Calculated properties

chalcopyrite copper gallium telluride [I$\bar{4}$2d, No. 122]
functional: PET-OMAD-S (machine-learned potential)
elastic constant C44: 30.92 GPa
highest zone-centre vibration of the computed cell: 201.7 cm⁻¹
Poisson's ratio (Hill average): 0.316
longitudinal speed of sound in a polycrystal: 3.724 km/s
transverse speed of sound in a polycrystal: 1.933 km/s
elastic Debye temperature: 214.9 K
experimental value: longitudinal speed of sound 3.985 km/s (polycrystal, ultrasonic pulse-echo), transverse speed of sound 2.12 km/s (by ultrasonic pulses), Debye temperature 183 K (chalcopyrite)

trigonal TaTiC [P3m1, No. 156]
functional: PET-OMat-S (machine-learned potential)
lowest optical phonon at the zone centre (negative if imaginary): 190.4 cm⁻¹

trigonal MgZn$_2$O$_3$ [P3m1, No. 156], uniaxial strain ε = +1.5% along [0001]
functional: DFT-PBEsol
transverse speed of sound in a polycrystal: 2.961 km/s
elastic Debye temperature: 434.9 K

rhombohedral AlBN$_2$ [R3m, No. 160], +1.5% biaxial strain parallel to (0001)
functional: DFT-PBEsol
strain normal to the (0001) plane: -0.419 %

wurtzite zinc sulphide, under an applied pressure of 2.5 GPa
functional: DFT-PBE
hole mass (harmonic mean over directions): 0.442 m_e
experimental value: ZnS (P63mc) at ambient pressure: hole mass 0.49 m_e (in the basal plane, top)

cubic boron arsenide [F$\bar{4}$3m, No. 216], under an applied pressure of 10 GPa
functional: DFT-PBEsol
remark: without LO-TO splitting
highest zone-center phonon: 738 cm-1
experimental value: BAs (zinc blende, F-43m) at ambient pressure: highest zone-centre phonon 697.7 cm⁻¹ (single crystal, Raman spectroscopy)

auricupride (AuCu$_3$), under an applied pressure of 8 GPa
functional: PET-OMAD-S (machine-learned potential)
bulk modulus: 201 GPa
experimental value: AuCu3 (Pm-3m) at ambient pressure: bulk modulus 152 GPa

tetragonal ScAlP$_2$ [P$\bar{4}$m2, No. 115]
functional: DFT-PBEsol
formation energy: -0.7 eV/atom

cubic Ca$_3$SbCl$_3$ [Pm$\bar{3}$m, No. 221]
functional: SCAN
electron effective mass: 0.46 m_e

L12 Pt3In [Pm-3m]
functional: vdW-DF-C09
volume: 16 Å³/atom
experimental value: volume 15.86 Å³/atom (diffraction)

tetragonal Al$_4$As$_3$Sb [I$\bar{4}$2m, No. 121]
functional: PET-OMAD-S (machine-learned potential)
elastic constant C44: 45.69 GPa
Poisson's ratio (Hill average): 0.264
Vickers hardness (empirical estimate): 5.242 GPa
longitudinal speed of sound in a polycrystal: 5.287 km/s
transverse speed of sound in a polycrystal: 2.993 km/s
elastic Debye temperature: 341.9 K

Mg2Si [Fm-3m]
functional: GW (G0W0 from PBE)
computed smallest direct gap: 2.377 eV
experimental value: smallest direct gap 2.17 eV